r2SCAN+rVV10 run on elemental iron (#225), Cu_{Fe}, 1-in-27 replacement (remark: doubtful: the cells may be in different spin or electronic states, so their differences needn't come from the stated change) finished: density of states within about 0.4 eV of the Fermi energy = 0.843 states/eV per atom, spin polarization around the Fermi energy = -64.78 %, total spin magnetic moment of the cell = 73 μB, highest spin moment of any atom = 2.937 μB
DFT (PBEsol) run on SnGe, (100) film, about 11 Å thick, with Ta for the outermost Sn finished: avg. NN distance rNN = 2.602 Å, thickness t measured between outermost atomic centres = 8.471 Å, distance from a substituted site to the nearest host atom in the film = 2.515 Å
rev-vdW-DF2 run on (010)-oriented Hf2Ti2CN surface (#65), 7.6 Å thick finished: work function φ = 3.54 eV
r2SCAN meta-GGA run on NbSiC2 (#8), Sb_{Si} (site 2 of 2), doped with 25% antimony, biaxially strained by +1.2% in the ordered crystal's own (11-20) plane finished: density of states within about 0.4 eV of the Fermi energy = 0.300 states/eV per atom
r2SCAN meta-GGA run on (001)-oriented LiCoAs surface (#129), 12.3 Å thick finished: density of states within about 0.2 eV of the Fermi energy = 0.684 states/eV per atom
DFT (PBE) run on nickel monoaluminide, (110)-oriented slab, thickness ~8 Å, Si replacing the outermost Al atoms finished: computed bandgap energy = 0.00 eV
PW91 run on (100)-oriented Hg2MgS2Se surface (#119), 6.3 Å thick finished: electron affinity (EA) = 4.37 eV
DFT (PBE) run on (0001)-oriented β-trisilicon tetranitride surface, 7.3 Å thick finished: E_vac − E_VBM = 5.76 eV
MACE-MPA-0 (machine-learned potential) run on InAlCO (P3m1) finished: cell volume per atom = 14.2 A^3/atom
DFT (PBEsol) run on NbVC2 (#166), N_{i}^0, 28 atoms per supercell, pure elements as reference finished: ΔEf = 2.29 eV
r2SCAN+D3(BJ) run on Hg3Sb2S2Cl8 (#12) (remark: doubtful) finished: conduction-band effective mass = 1.64 m_0
DFT (PBEsol) run on (110)-oriented Ti2AgCu surface (#99), 8.9 Å thick finished: work function φ = 4.42 eV
WC run on (11-20)-oriented CuPt-ordered Ga2PAs surface, 5.9 Å thick finished: computed Eg (direct) = 0.538 eV; vs experimental value: GaP0.5As0.5 (alloy, F-43m): smallest direct gap = 2.04 eV (polycrystal, 1e+17 carriers per cm³, 300 K, electroreflectance)
DFT (PBEsol) run on Ti2VSnS4Se4, free-standing 2D crystal (remark: doubtful: the cell and its end members may not have kept one structure) finished: ΔE_mix vs. isostructural 2D TiSnS2Se2 and 2D TiVS2Se2 = 40.36 meV/atom
HSE06 hybrid DFT run on GeP (C2/m), sheet, 1 layer (remark: doubtful: the result may owe much to the strain of another method's geometry) finished: computed Eg (direct) = 2.275 eV; vs experimental value: bulk GeP (C2/m): band gap = 0.9 eV
DFT (PBE) run on HfSSe, Se_{S}^0 in a sheet, 36 atoms per supercell finished: electron affinity (EA) = 5.12 eV
r2SCAN+D3(BJ) run on demicheleite-(Br) (bismuth thiobromide) (#62), Pb_{Bi}, 1-in-8 replacement finished: a = 8.296 Å, b-axis lattice constant = 4.074 Å, unit-cell edge length c = 9.712 Å, mean distance between the dopant and its 5 nearest neighbours = 2.887 Å, change in average atomic volume = -0.382 %
DFT (PBE) run on aluminum orthotantalate (#109), Zn_{Al}, 1-in-6 replacement finished: substitution energy E_sub = 5.66 eV
DFT (PBEsol) run on (100)-oriented TiRuO4 surface (#113), 4.6 Å thick finished: density of states within about 0.2 eV of the Fermi energy = 1.077 states/eV per atom
DFT (PBEsol) run on Pt3PdSi4 (#6), Al_{Si} (site 3 of 4), 1-in-16 replacement finished: substitution energy E_sub = -0.78 eV
r2SCANh run on Sc5In2N7 (#71) finished: computed widest DOS gap near the Fermi level EF = 1.998 eV, computed HOMO-LUMO gap = 1.998 eV
r2SCAN+rVV10 run on GeSi3 (#156), V_{Si}^0 (site 6 of 12), 48 atoms per supercell finished: computed HOMO-LUMO gap = 0.000 eV
DFT (PBE) run on GeCo (Pm-3m), (110) surface, 4.1 Å film finished: work function φ = 4.75 eV
DFT-LDA run on Bi2Sb2SeTe5 (Cm), neutral Se-on-Bi antisite (site 2 of 2), 30-atom cell, from the pure elements (remark: doubtful: it includes the strain energy of another functional's geometry) finished: ΔEf = 1.47 eV